Cu₆ZrSi₂(112) surface (P4/mmm)
functional: RPBE
work function: 4.46 eV

Lu₅Ge₃(0001) surface (P6₃/mcm)
functional: r²SCAN
work function: 2.57 eV

tin(IV) selenide (SnSe₂) (I4/mcm), (111) slab
functional: r2SCAN+rVV10
work function: 5.11 eV
experiment: SnSe2 (1T (CdI2-type), P-3m1): work function 5.35 eV (film, (001) face, UPS)

Al₃Pd₄La₂(130) surface (Cmce)
functional: r²SCAN
work function: 3.36 eV

InTa₂Ti₂(101̄4) surface (R3̄m)
functional: r²SCAN
work function: 3.36 eV

Ti3Nb13 (Pm-3m), (211) surface
functional: r²SCAN
work function: 4.08 eV

Al₂PdZr(131) surface (Cmcm)
functional: r²SCAN
work function: 4.38 eV

CaSmGa (P63/mmc), (10-12) surface
functional: r²SCAN
work function: 3.09 eV

InBiS₂(101) surface (P2₁/m)
functional: r2SCAN+rVV10
work function: 4.85 eV

Zn₆Ag₁₂Mg(0001) surface (R3̄)
functional: r²SCAN
work function: 4.52 eV

In₂Pt₅(120) surface (Cccm)
functional: r²SCAN
work function: 4.99 eV

Cr3Ir7 (C2/m), (100) surface
functional: r²SCAN
work function: 4.49 eV

W₄Nb(010) surface (C2/m)
functional: r²SCAN
work function: 4.70 eV

Al₄Fe₅Si(105) surface (P4/mmm)
functional: r²SCAN
work function: 4.65 eV

Pt₄Fe₅(105) surface (I4/mmm)
functional: r²SCAN
work function: 4.57 eV

GaAg₅Pd₆(001) surface (Immm)
functional: r²SCAN
work function: 4.66 eV